Calculated properties

tungsten mononitride (No. 216) by revPBE (remark: doubtful: it includes the strain energy of another functional's geometry) → formation energy from the elements 0.34 eV atom⁻¹ [lab value: WN (phase not stated): formation enthalpy = -24 kJ/mol, or -0.124 eV/atom]
Rh5FeGd2C2 (No. 127) by PBE+U → formation energy from the elements -0.16 eV atom⁻¹
HfGeO4 (Pmmn) by DFT (PBE) → formation energy from the elements -2.29 eV atom⁻¹
Ta2LiNaO6 (No. 146) by DFT-LDA → formation energy from the elements -3.17 eV atom⁻¹
Pb2FeNbO6 (P4/mmm) by DFT (PBEsol) → formation energy from the elements -1.78 eV atom⁻¹
Ga5InAs6 (No. 156) by PET-OMAD-S (machine-learned potential) → formation energy from the elements -0.27 eV atom⁻¹
ilmenite-type magnesium metasilicate by PBE+D3(BJ) (remark: doubtful: it includes the strain energy of another functional's geometry) → formation energy from the elements -2.72 eV atom⁻¹ [lab value: formation enthalpy = -1509 kJ/mol (akimotoite, 298 K)]
HZO (No. 119) by DFT (PBE) → formation energy from the elements -3.46 eV atom⁻¹
PtCu2Al (R3m) by rSCAN (remark: doubtful: it includes the strain energy of another functional's geometry) → formation energy from the elements -0.43 eV atom⁻¹
B3InN2As2 (No. 156) by AM05 (remark: doubtful: it includes the strain energy of another functional's geometry) → formation energy from the elements 0.17 eV atom⁻¹
In2AlNAs2 (P3m1) by WC (remark: doubtful: it includes the strain energy of another functional's geometry) → formation energy from the elements -0.05 eV atom⁻¹
FeMnF4 (No. 65) by DFT (PBEsol) → formation energy from the elements -2.06 eV atom⁻¹
NiPtFe6 (No. 123) by WC (remark: doubtful: it includes the strain energy of another functional's geometry) → formation energy from the elements 0.00 eV atom⁻¹
Sn4TiS10 (No. 164) by PBE+D3(BJ) → formation energy from the elements -0.68 eV atom⁻¹
InAlAsP (R3m) by DFT-LDA → formation energy from the elements -0.35 eV atom⁻¹
AlFeBi2O6 (No. 146) by vdW-DF-C09 (remark: doubtful: it includes the strain energy of another functional's geometry) → formation energy from the elements -1.84 eV atom⁻¹
lithium hexafluoromanganate(IV) (No. 164) by DFT (PBE) (remark: doubtful: it includes the strain energy of another functional's geometry) → formation energy from the elements -2.61 eV atom⁻¹
ZrHfO3Se (No. 25) by MACE-MPA-0+D3(BJ) (machine-learned potential) → formation energy from the elements -2.93 eV atom⁻¹
PtNi (No. 187) by r2SCAN meta-GGA → formation energy from the elements -0.04 eV atom⁻¹ [lab value: PtNi (P4/mmm): formation enthalpy = -19 kJ/mol (298 K, calorimetry)]
CdSnO2 (I4mm) by PBE+D3(BJ) → formation energy from the elements -1.21 eV atom⁻¹
Pt3VTe8 (No. 10) by SevenNet-l3i5 (machine-learned potential) (remark: doubtful: it includes the strain energy of another functional's geometry) → formation energy from the elements -0.35 eV atom⁻¹
La2YTaO7 (Cmmm) by DFT (PBEsol) (remark: doubtful: it includes the strain energy of another functional's geometry) → formation energy from the elements -3.34 eV atom⁻¹
Sr2RuSnO6 (P4/mbm) by MACE-MPA-0 (machine-learned potential) → formation energy from the elements -2.13 eV atom⁻¹
Sn2GeSi (No. 6) by rev-vdW-DF2 → formation energy from the elements 0.10 eV atom⁻¹
AlMn3Mg2Te8 (No. 166) by SevenNet-0 (machine-learned potential) → formation energy from the elements -0.37 eV atom⁻¹
HgPb3STe3 (No. 156) by r2SCAN meta-GGA (remark: doubtful: it includes the strain energy of another functional's geometry) → formation energy from the elements -0.28 eV atom⁻¹
barium iron tantalate (No. 123) by DFT (PBE) (remark: doubtful: it includes the strain energy of another functional's geometry) → formation energy from the elements -2.58 eV atom⁻¹
NbTa2ZrN4 (No. 10) by DFT-LDA (remark: doubtful: it includes the strain energy of another functional's geometry) → formation energy from the elements -1.57 eV atom⁻¹
Ru2PbSrO6 (No. 51), ordered Pmma structure with 33% unlike-atom pairs by MACE-MPA-0 (machine-learned potential) → formation energy from the elements -1.51 eV atom⁻¹
Al6AgNi (No. 187) by PET-OMat-S (machine-learned potential) → formation energy from the elements -0.03 eV atom⁻¹
AlIn3O6 (No. 8) by DFT (PBE) → formation energy from the elements -1.80 eV atom⁻¹
Co7MgO8 (No. 156) by DFT (PBE) (remark: not the ground state) → formation energy from the elements -0.91 eV atom⁻¹